First-principles data

When PdF4 (I41md) is calculated with AM05, the theoretical minimum direct energy gap is 0.781 eV.
We ran SevenNet-0 (machine-learned potential) on Na3Ag2F5 (Immm) and found that its average volume per atom is 14.4 Å³/atom.
We ran PBE on a Fe2CoNi(100) slab (Imm2, no. 44) (d_slab = 4.9 Å) and found that its magnetization M is 2.02 μ_B/atom.
We ran HSE06@PBE on an InGaAlP3(010) slab (Imm2, no. 44) (d_slab = 4.0 Å) and found that its CBM depth below vacuum is 3.47 eV.
When CuAu-ordered AgInSe2 (P-4m2) is calculated with r2SCAN, the G_VRH is 13.71 GPa, the Young's modulus (Voigt–Reuss–Hill average) is 37.79 GPa, the elastic modulus C11 is 77.28 GPa, the elastic modulus C12 is 31.01 GPa, the elastic modulus C13 is 45.42 GPa and the elastic modulus C33 is 65.78 GPa.
When ordered In0.5Ga0.5Te (R-3m, no. 166) is calculated with PBEsol, the mean density of states in a window of roughly ±0.2 eV centred on E_F is 0.424 states/eV per atom and the average Fermi velocity is 9.308 10⁵ m/s.
We ran PBE on Ge3SeS5 (C2, no. 5) and found that its energy relative to the composition-weighted average of GeSe2 and GeS2 in their Fdd2 forms is 1.246 meV atom⁻¹.
We ran MACE-MPA-0 (machine-learned potential) on InGaN2 (I-42d) and found that its average volume per atom is 13.7 Å³/atom.
When zinc-blende ScN is calculated with PBE, the theoretical energy gap is 2.44 eV. In experiments on ScN (Fm-3m), the band gap is 0.9 eV.
When a sheet of WMoO4 (Cm) (3 layers) is calculated with r²SCAN+D3(BJ), the CBM depth below vacuum is 5.50 eV.
We ran BLYP on a neutral Na-site vacancy (VNa) in O3-NaScO2 (28-atom simulation cell, with respect to the elemental phases) (remark: doubtful: it includes the strain energy of another functional's geometry) and found that its defect formation energy is 3.87 eV.
When SiO2 (P1, no. 1) is calculated with rVV10 (remark: doubtful: it includes the strain energy of another functional's geometry), the formation enthalpy is -2.81 eV per atom. Measurements on SiO2 (P3121) find a formation enthalpy of -910.9 kJ/mol (298 K, Kubaschewski thermochemical tables).
We ran PBE on a cubic CsO4Cl(001) slab (F-43m, no. 216) (d_slab = 12.1 Å) and found that its γ_surf is 0.05 J/m2.
We ran HSE06@PBE on a slab model of the (100) surface of Ga2Al2P3Cl3 (~10 Å thick, indexed on the ordered crystal's axes, outermost P replaced by As) and found that its theoretical minimum direct energy gap is 2.258 eV.
When a 3R-CaSi2(10-11) slab (d_slab = 12.9 Å) is calculated with LDA, the work function is 4.15 eV.
When Al on the Si site (AlSi) in Si4GeC3 (P-43m, no. 215) (1/16 substitution) is calculated with PBEsol+D3(BJ) (remark: doubtful: it includes the strain energy of another functional's geometry), the ΔE_sub is 0.51 eV.
When a MnCoS2(10-10) slab (P-3m1, no. 164) (d_slab = 11.3 Å) is calculated with PBE (remark: doubtful), the magnetization M is 0.52 μ_B/atom.
We ran PBE on a Co2NiSi6(11-20) slab (P-3m1, no. 164) (d_slab = 3.8 Å) (remark: doubtful: it includes the strain energy of another functional's geometry) and found that its γ_surf is 1.56 J/m2.
When the (100) surface of MoCoSi (Pnma) (12.1 Å film) is calculated with revPBE (remark: doubtful: it includes the strain energy of another functional's geometry), the γ_surf is 2.93 J/m2.
We ran PBEsol on O on the F site (OF) (next to 1 Co) in NaCoF4 (Cmmm, no. 65) (x_O = 6.25%) and found that its lattice parameter along the a axis is 6.852 Å, its unit cell dimension b is 7.122 Å, its c is 3.115 Å, its average nearest-neighbor distance at the doped site is 1.607 Å and its ΔV_atom/V_atom is -0.675 %.
When a TiGe2O6(001) slab (C2, no. 5) (d_slab = 17.3 Å) is calculated with PBEsol+U, the theoretical energy gap is 3.88 eV.
We ran PBEsol on Sb on the Ge site (SbGe) (site 5 of 6) in ordered Sn0.4Ge0.6 (Cm, no. 8) (x_Sb = 5.56%) and found that its mean density of states in a window of roughly ±0.4 eV centred on E_F is 0.131 states/eV per atom.
We ran r2SCAN on PbSnSTe (R3m, no. 160) and found that its lattice parameter along the a axis is 4.363 Å and its c is 21.65 Å.
When ordered ZnSi0.5Ge0.5As2 (I-4, no. 82) is calculated with revPBE+D3(BJ), the theoretical largest spacing between adjacent energy levels near the Fermi level is 0.738 eV and the theoretical E_LUMO − E_HOMO is 0.738 eV.
We ran r2SCAN on an ordered Zr0.5Ti0.5O2(100) slab (Pmn21, no. 31) (d_slab = 3.9 Å) and found that its E_vac − E_VBM is 7.90 eV.
When a Cu(110) slab (d_slab = 8.8 Å) is calculated with r²SCAN+rVV10, the work function is 4.43 eV. Experimentally, it has a work function of 4.45 eV (fcc, (110) face).
We ran PBE on WMo2Ni2 (C2/m, no. 12) and found that its formation enthalpy is 0.08 eV per atom.
When an omega-phase Ti(0001) slab (d_slab = 4.7 Å) is calculated with MEAM (force field), the γ_surf is 2.17 J/m2. In experiments on Ti (phase not stated), the mean surface energy is 1.7 J/m² (high temperature, printed temperature unit doubtful).
We ran r2SCAN on an In2GaAsSb2(010) slab (Imm2, no. 44) (d_slab = 19.9 Å) and found that its CBM depth below vacuum is 4.51 eV.
We ran PBEsol on a neutral Al-on-Co antisite in CoAl5 (P2/m) (under +2% of biaxial strain in the (001) plane ({111} on the underlying cubic axes), 24-atom cell, Co-rich) (remark: doubtful: it includes the strain energy of another functional's geometry) and found that its defect formation energy is 0.82 eV.
We ran PBEsol on the (11-20) surface of Pb3SSe2 (P-3m1) (4.3 Å film) and found that its theoretical energy gap is 1.65 eV.
We ran PBE on TaNb3O10 (Pm) and found that its average volume per atom is 17.8 Å³/atom.